- monoclinic Sr2CrO5 (C2/m): r²SCAN theoretical least direct gap 1.11 eV
- monoclinic C8H6CuN3 (P21/c): HSE06 theoretical least direct gap 2.63 eV, theoretical band gap with spin-orbit coupling 2.54 eV
- monoclinic MgZnF4 (C2/m): HSE06 theoretical least direct gap 7.55 eV, theoretical band gap with spin-orbit coupling 7.36 eV
- Y3MnGaS7 (P63): HSE06 theoretical least direct gap 2.94 eV
- tetragonal KPdCl2F (P4/mmm): r²SCAN theoretical least direct gap 1.12 eV
- CsLiPaS3 (Cmcm): HSE06 theoretical least direct gap 2.31 eV
- monoclinic Hg2P2Se6 (C2/c): HSE06 theoretical least direct gap 1.92 eV, theoretical band gap with spin-orbit coupling 1.85 eV, theoretical least direct gap with spin-orbit coupling 1.86 eV
- monoclinic C6H6AgBF4N4 (Pc): HSE06 theoretical least direct gap 4.59 eV, theoretical band gap with spin-orbit coupling 4.58 eV
- monoclinic Bi2ScRhO6 (P21/c): HSE06 theoretical least direct gap 3.16 eV, theoretical band gap with spin-orbit coupling 2.47 eV, theoretical least direct gap with spin-orbit coupling 2.77 eV
- TmVO4 (I41/amd): HSE06 (remark: 4f levels left out) theoretical least direct gap 4.47 eV [lab value: band gap = 3.7 eV (optical measurement)]
- rhombohedral SrNi4O8 (R-3m): HSE06 theoretical least direct gap 1.66 eV
- SrMnCoAs2 (I-4m2): HSE06 theoretical least direct gap 0.49 eV
- trigonal KIrAsO6 (P312): r²SCAN theoretical least direct gap 0.39 eV, theoretical band gap with spin-orbit coupling 0.37 eV
- monoclinic PrCuS2 (P21/c): HSE06 (remark: 4f levels left out) theoretical least direct gap 2.05 eV
- orthorhombic La2NCl2F (Ibam): HSE06 theoretical least direct gap 3.81 eV, theoretical band gap with spin-orbit coupling 3.74 eV
- tetragonal RbPbI2F (P4/mmm): r²SCAN+rVV10 theoretical least direct gap 1.81 eV, theoretical band gap with spin-orbit coupling 0.77 eV